First-principles data

| crystal | space group | theory | computed electronic band gap [eV] | observed |
|---|---|---|---|---|
| Cs3LaF6 | C2/m, No. 12 | hybrid DFT (HSE06) | 7.7 | - |
| VMn4CoAl2 | R3m, No. 160 | hybrid DFT (HSE06) | 0.0 | - |
| Li4Se3S | Pmn21, No. 31 | DFT (r2SCAN) | 1.6 | - |
| zinc fluorogermanate | R3, No. 146 | hybrid DFT (HSE06) | 7.2 | - |
| EuGaAlS4 | Ama2, No. 40 | DFT (r2SCAN) | 0.9 | - |
| rock-salt NaCl | Fm-3m | DD-r2SCANH | 8.9 | band gap = 8.7 eV (single crystal, direct) |
| AuICl | C2/c, No. 15 | hybrid DFT (HSE06) | 1.2 | - |
| MgPd2Bi | Fm-3m | DFT (PBE) | 0.0 | - |
| Na2AgBr3 | P-3m1, No. 164 | hybrid DFT (HSE06) | 3.2 | - |
| YbHfO3 | Pm-3m, No. 221 | DFT (PBE) | 0.0 | - |
| LuHg2F7 | Fd-3m, No. 227 | DFT (r2SCAN) | 2.1 | - |
| Cs2Np2F13 | P-3, No. 147 | DFT (r2SCAN) | 0.0 | - |
| KF | Pm-3m | hybrid DFT (HSE06) | 8.6 | KF (Fm-3m): band gap = 10.9 eV |
| Hf2Sn2Se5S | Pmn21, No. 31 | HSE06+D3 | 1.2 | - |
| Sc2Cu5Al | R-3m, No. 166 | DFT (r2SCAN) | 0.0 | - |
| SrMnSiTe4 | I-4, No. 82 | DFT (PBEsol) | 0.1 | - |
| Cs3K3BiAs | P-6m2, No. 187 | DFT (PBE) | 0.0 | - |
| Mg2GeSiP4 | Pc, No. 7 | hybrid DFT (HSE06) | 2.2 | - |
| Li2ZnPb | Fm-3m | DFT (r2SCAN) | 0.0 | - |
| VNS4 | P-1, No. 2 | r2SCAN+rVV10 | 1.4 | - |
| MgPd2 | Immm, No. 71 | DFT (r2SCAN) | 0.0 | - |
| PbPtF6 | R-3 | hybrid DFT (HSE06) | 4.1 | - |
| AgCO3 | C2/m, No. 12 | hybrid DFT (HSE06) | 0.6 | - |
| vacancy-ordered double perovskite Rb2PdBr6 | Fm-3m | hybrid DFT (HSE06) | 1.3 | - |